First-principles data

| compound | symmetry | case | method | remark | result | measured |
|---|---|---|---|---|---|---|
| Na2ZnO2 | P21/c | - | SevenNet-l3i5 (machine-learned potential) | - | E_form -1.38 eV/atom | Na2ZnO2 (phase not stated): formation enthalpy = -188 kcal/mol (298 K) |
| LuNi2B2C | I4/mmm | -0.5% biaxial strain in the (110) plane | PBE | - | density of states within about 0.2 eV of the Fermi energy 0.490 states/eV per atom; E_strained − E_unstrained 0.656 meV per atom; average in-plane normal stress (+ tensile, − compressive) -2.000 GPa | - |
| trigonal Rb2PdC2 | P-3m1, trigonal | constrained to the K2PdC2 lattice | LDA | - | polycrystalline shear modulus in the Voigt-Reuss-Hill approximation 17.82 GPa; modulus of elasticity (Hill average) 48.48 GPa; elastic stiffness c11 58.17 GPa; elastic stiffness c12 43.93 GPa; elastic stiffness c13 21.85 GPa | - |
| monoclinic GeSi5 | P2/m, monoclinic | - | PW91 | doubtful: it includes the strain energy of another functional's geometry | E_form 0.01 eV/atom | - |
| InAl2P3 | P3m1 | +1% uniaxial strain along [1-100] | PBE | - | calculated energy band gap 1.30 eV | - |
| rhombohedral NaNbO3 | R3m, rhombohedral | -0.75% biaxial strain parallel to (0001) | HSE06 | - | calculated direct gap E_g,dir 4.803 eV | unstrained NaNbO3 (Pbcm): smallest direct gap = 4.45 eV (295 K, spectroscopic ellipsometry) |
| orthorhombic W2TeO9 | Cmmm, orthorhombic | - | PBEsol | - | density 5.948 g/cm3; mean nearest-neighbour (NN) spacing 1.903 angstrom; lattice constant a 7.395 angstrom; length of lattice vector b 12.69 angstrom; unit cell dimension c 3.804 angstrom; average nearest-neighbor distance at the 6-coordinate Te site 1.910 angstrom | - |
| CsCl-type CoSi | - | - | PBE | - | volume 10.9 Å³ per atom | - |
| monoclinic TaAl | C2/m, monoclinic | - | PBEsol | - | density 10.40 g/cm3; mean nearest-neighbour (NN) spacing 2.789 angstrom; lattice constant a 10.69 angstrom; length of lattice vector b 2.811 angstrom; unit cell dimension c 5.000 angstrom; angle between the a and c axes of the conventional cell 117.9 degrees | - |
| CaZn2Cu3 | Cmmm | +3% uniaxial strain along [100], other dimensions held | r2SCAN | doubtful | E_strained − E_unstrained 4.547 meV per atom | - |
| WMoS2Se2 | P-6m2 | -1.5% biaxial strain in the (0001) plane | PBE+D3(BJ) | - | volume 18.0 Å³ per atom | - |
| SnSi5C4Ge2 | P3m1 | - | PBEsol | - | density of states within about 0.4 eV of the Fermi energy 0.185 states/eV per atom | - |
| tetragonal K3Cd2Cl7 | I4/mmm, tetragonal | -1.5% biaxial strain parallel to (100) | PBE | doubtful | harmonic mean of the directional hole effective masses 1.775 m_e | - |
| trigonal CaFe2Si2O8 | P-3c1, trigonal | - | PBE+U | - | largest on-site spin moment 4.260 μB | - |
| monoclinic Mo3Ru3P2 | Pm, monoclinic | at p = 4 GPa | PET-MAD-S 1.6 (machine-learned potential) | - | volume 14.0 Å³ per atom | - |
| α-Ta2C | - | -0.5% biaxial strain parallel to (0001) | PBEsol | without LO-TO splitting | maximum zone-center phonon frequency (no LO-TO splitting) 673 1/cm | - |